* YTi2Co3 (P4/mmm), on the lattice of YHf2Co3: PBEsol (remark: doubtful) magnetic moment per atom 0.27 μ_B/atom
* Zr<sub>2</sub>Fe<sub>8</sub>SiGe<sub>3</sub> (Amm2, No. 38), FM ordering: r²SCAN formation energy from the elements -0.27 eV atom⁻¹
* InLiS (R-3m, No. 166): r²SCAN formation energy from the elements -0.53 eV atom⁻¹
* Ga<sub>3</sub>AlSe<sub>3</sub>S (P3m1, No. 156), (0001) plane strained biaxially by -0.75%: PET-MAD-S 1.6+D3(BJ) (machine-learned potential) V/N 23.4 Å³ per atom
* sodium hexafluoroiridate(IV) (P-31m, No. 162), P = 10 GPa: r²SCAN (remark: doubtful: the run may have ended in a false, metastable or unconverged electronic or spin state) cell parameter a 5.258 Å, c-axis lattice parameter 4.288 Å, mass density 5.695 g/cm^3, (V − V<sub>0</sub>)/V<sub>0</sub> -13.53 %
* InN (P42/mnm), -1% biaxial strain in the (001) plane: AM05 ΔE vs. the undeformed cell 1.840 meV/atom, mean in-plane stress σ<sub>∥</sub> (positive = tensile) -1.603 GPa
* LaCu<sub>3</sub>O<sub>4</sub> (Pm-3n, No. 223): SevenNet-0 (machine-learned potential) V/N 12.1 Å³ per atom
* NaMgSbCl<sub>6</sub> (P312, No. 149): r²SCAN (remark: without LO-TO splitting) ω<sub>max</sub>(Γ) 286 1/cm
* Y<sub>2</sub>Mn<sub>3</sub>OsSi<sub>4</sub> (P-4m2, No. 115): PBEsol transverse elastic wave velocity in the polycrystal 3.495 km/s, θ<sub>D</sub>^el 464.2 K
* Rb2NaLaF6 (I4/m, tetragonal): HSE06 calculated direct gap E<sub>g</sub>,dir 8.632 eV
* AuAgCl<sub>6</sub> (P312, No. 149): r²SCAN (remark: doubtful: the gap is so narrow that the bands may be inverted) harmonic mean of the directional hole effective masses 0.865 m0
* carbon disulfide (Cmce, No. 64), P = 3 GPa: PBEsol+D3 (remark: doubtful) conduction-band effective mass 1.02 m0
* dicalcium cuprate (Immm, No. 71): PBEsol cell parameter a 3.236 Å, b lattice parameter 3.781 Å, c-axis lattice parameter 12.04 Å, mass density 4.323 g/cm^3, avg. NN distance r<sub>NN</sub> 2.038 Å; vs lab value: a = 3.259, b = 3.779, c = 12.239 Å (diffraction, on the paper's own axes), density 4.21 g/cm³ (single crystal, X-ray density)
* CuRhAl<sub>4</sub> (Cmmm, No. 65): HSE06 calculated bandgap energy 0.00 eV
* AgZn<sub>5</sub>Ga<sub>4</sub> (R-3m, No. 166): HSE12s calculated bandgap energy 0.00 eV
* Sc<sub>4</sub>TiCd<sub>5</sub> (P4/mmm, No. 123), (110) plane strained biaxially by +0.5%: PBEsol lattice strain perpendicular to the (110) planes -0.300 %
* MnGe<sub>2</sub>SeTe<sub>2</sub> (I4/mmm, No. 139): r²SCAN+rVV10 (remark: not the ground state) maximum spin magnetic moment on a single atom 4.633 μ_B
* Li8SnPbO8 (Amm2): HSE06 formation energy from the elements -1.80 eV atom⁻¹
* Sn<sub>3</sub>PtS<sub>7</sub>Te (R3m, No. 160): PBEsol harmonic mean of the directional hole effective masses 0.815 m0, Hill shear modulus 24.88 GPa, Young's modulus (Voigt–Reuss–Hill average) 62.16 GPa, second-order elastic constant C<sub>11</sub> 66.49 GPa, second-order elastic constant C<sub>12</sub> 21.70 GPa
* TaIr<sub>2</sub> (Fd-3m, No. 227): PBEsol V/N 15.7 Å³ per atom
* Au2Ag3 (P2/m): SevenNet-l3i5 (machine-learned potential) V/N 18.1 Å³ per atom
* TiCuNi<sub>3</sub>Al (Amm2, No. 38): PBEsol V/N 11.8 Å³ per atom
* sodium bifluoride (R-3m, No. 166): LC-ωPBE calculated bandgap energy 14.76 eV
* Cs<sub>2</sub>AlGaC<sub>4</sub>O<sub>12</sub> (P-1, No. 2), +2% [100] uniaxial strain: RS-DDH absorption edge at α = 10 μm⁻¹ 8.914 eV, reflectance at 589 nm 4.651 %, refractive index at 589 nm 1.550, imaginary refractive index (589 nm) 0.000, refractive index at 193 nm 1.655, imaginary refractive index (193 nm) 0.000
* Ga3AlN2As2 (Pm), -1% biaxial strain in the (001) plane: r²SCAN V/N 16.0 Å³ per atom
* NaBaHgBi (F-43m, No. 216): PET-OMAD-S (machine-learned potential) incompressibility 26 GPa
* LaTaN<sub>2</sub>O (Fmmm, No. 69), +3% [100] uniaxial strain: PBEsol conduction-band effective mass 0.34 m0
* Zr<sub>2</sub>CoNi<sub>3</sub>Ge<sub>3</sub> (Amm2, No. 38), (001) plane strained biaxially by +1%: r²SCAN longest Ni–X distance (X = first-shell neighbor) 2.925 Å, lattice strain perpendicular to the (001) planes -0.730 %
* Co<sub>4</sub>ZnIn<sub>3</sub> (P4/mmm, No. 123): BEEF-vdW formation energy from the elements 0.14 eV atom⁻¹
* HgSnSe (P4/nmm, No. 129): MGGAC calculated bandgap energy 0.00 eV
* IrGa<sub>4</sub>Al (I4/mcm, No. 140), (001) plane strained biaxially by -3.6%: HSE06 calculated bandgap energy 0.00 eV
* Ba2LaAcO4Br2 (Amm2): r²SCAN V/N 24.8 Å³ per atom